- FeBe$_{2}$H$_{6}$ (space group Fm-3m): r²SCAN V/N 5 A^3/atom
- HgO (mercury monoxide) (space group I4$_{1}$/acd): r2SCAN+rVV10 ΔH$_{f}$ -0.3 eV/atom; vs lab value: HgO (red, Pnma): formation enthalpy -91 kJ/mol, or -0.472 eV/atom (298 K)
- TiNiBe$_{2}$ (space group R-3m): r²SCAN V/N 11 A^3/atom
- Na$_{2}$Cu$_{2}$ZrS$_{4}$ (space group C2/m): r²SCAN V/N 18 A^3/atom
- HfWO4 (space group P21/c): r²SCAN mass density 9.80 g/cm^3, decomposition energy (negative if stable) 171 meV per atom, E$_{coh}$ 7.06 eV/atom, total DOS at the Fermi energy 0.05 per eV per atom
- CdS$_{2}$O$_{7}$ (cadmium pyrosulfate) (space group P2$_{1}$/c): r²SCAN mass density 3.41 g/cm^3, decomposition energy (negative if stable) -48 meV per atom, E$_{coh}$ 4.10 eV/atom
- Lu5Rh3 (space group P63/mcm): r²SCAN ΔH$_{f}$ -0.8 eV/atom
- CsAu$_{3}$S$_{2}$ (space group P-3m1), gap: HSE06, wavelength: 1550, thickness: 500: r2SCAN+rVV10 with independent particles and HSE06's gap, at 1550 nm n at 1550 nm (for ħω < direct E$_{g}$) 2.46, refractive-index anisotropy Δn at 1550 nm (when below the direct energy gap) 0.237
- ScVCl$_{6}$ (space group C2/c): r2SCAN+U+rVV10 (remark: the magnetic order is undecided) net magnetic moment μ 0.0 Bohr magnetons per atom
- hexagonal lithium strontium orthophosphate: HSE06 computed band-gap energy 6.1 eV
- Na$_{4}$CuF$_{5}$ (space group R-3m): PBEsol net magnetic moment μ 0.0 Bohr magnetons per atom
- VO (vanadium(II) oxide) (space group P6$_{3}$/mmc): HSE06+D3 computed E$_{g}$ (direct) 3.55 eV, mass density 5.89 g/cm^3; vs lab value: VO (Fm-3m): density 5.758 g/cm³
- URhSi (space group Pnma): r²SCAN highest magnetic moment on any atom 2.24 Bohr magnetons, net magnetization 0.00 T, magnitude of the spin polarization at the Fermi level 0.0 %, FM stabilisation energy against the most favourable competing order -33 meV per magnetic atom; vs lab value: ordered moment 0.5 μB (for U), saturation moment per atom 0.1903 μB (single crystal, 2 K, SQUID magnetometry)
- cubic caesium perchlorate: an optimally tuned hybrid (PBE-based) tuned short-range Hartree–Fock exchange fraction 45.5 %, WF spread Ω for the orbital used to tune the hybrid 2.59 Å²
- CuFe2Se4Tl (space group No. 91): a study of an altermagnet's splitting in HSE06 (with r2SCAN+rVV10's k-mesh correction) (remark: from a coarse k-mesh) mean altermagnetic spin-splitting energy calculated with the HSE06 hybrid functional 0.046 eV
- Cs$_{3}$Pd$_{3}$Tl$_{4}$ (space group R-3m): r²SCAN V/N 49 A^3/atom